Formula	Symmetry	Case	Method	Remark	Volume [Å³/atom]	measured
InGeTe2	No. 166	+1% uniaxial strain along [1-100]	DFT (PBEsol)	-	27.5	-
Sc2HfAg	No. 123	-	OFR2	-	21.0	-
Rb2NaAlCl6	No. 225	-	DFT (PBEsol)	-	25.4	-
Sn2C3	No. 119	-	r2SCAN meta-GGA	-	13.9	-
ordered Zn0.25Cd0.75Se	No. 215	-	DFT (PBEsol)	-	26.6	-
PtPd2	No. 164	-	HSE06 hybrid DFT	-	14.9	-
IrAg2CuAl4	No. 156	+0.8% uniaxial strain along [11-20]	DFT (PBEsol)	-	15.6	-
Ti3CoRh2	P4/mmm	-	HISS	-	14.4	-
CrCo2In	Fm-3m	-	SevenNet-l3i5 (machine-learned potential)	-	13.3	-
Ba2GaO3Cl	P4/nmm	-	BEEF-vdW	-	18.6	-
Mg2CuInSe4	No. 121	-	PET-OMAD-S (machine-learned potential)	-	25.1	-
Ge5Si2C	No. 156	+0.75% uniaxial strain along [11-20]	HISS	-	19.0	-
AgBS2	No. 15	-	DFT-LDA	-	17.8	-
Hf3ZrO	Pm-3m	-	vdW-DF-C09	-	17.9	-
AuAg4In	P3m1	-	AM05	-	17.7	-
stannite Cu2CdGeSe4	No. 121	-0.8% uniaxial strain along [100]	AM05	-	23.5	-
ordered In0.75Ga0.25Sb0.25As0.75	No. 38	-	SOGGA11	-	28.9	-
CuGa2AsS2	I-4m2	+2% uniaxial strain along [100]	HISS	-	20.1	-
ordered In0.25Ga0.75As	No. 156	-	PET-MAD-S 1.6 (machine-learned potential)	-	24.2	-
Ta5Mo	No. 12	-	r²SCAN+rVV10	-	17.4	-
CaBi2O6	No. 162	-0.5% biaxial strain in the (0001) plane	BLYP+D3(BJ)	doubtful: it relaxed to a cell whose proportions differ from the given one's by over 8%	15.2	-
Cs2RbAlCl6	No. 225	-	DFT (PBEsol)	-	31.0	-
Hf2TaN3	No. 71	-	PET-MAD-S 1.6 (machine-learned potential)	-	11.3	-
HfVC	No. 31	-	r2SCAN meta-GGA	-	13.4	-
Ta2CrIr	No. 123	-	LAK	-	15.9	-
YNbSe4	No. 15	-	HSE06 hybrid DFT	-	24.7	-
ZnPd5As	No. 123	-	r²SCAN-L	-	15.7	-
Cs2TlGaSe6	Cm	-	DFT-LDA	-	30.9	-
Al2Ga3P3Se3	No. 6	-	HSEsol	-	21.9	-
ZrAuGa2	No. 123	-	HSE06 hybrid DFT	-	17.5	-
2H-SiC	No. 186	-1.6% uniaxial strain along [1-100]	PET-OMat-S (machine-learned potential)	-	10.4	unstrained SiC (P63mc): volume 10.34 Å³/atom (diffraction)
KCuC2	P4/mmm	-	HISS+SOC	-	22.7	KCuC2 (P42/mmc): volume 22.92 Å³/atom (diffraction)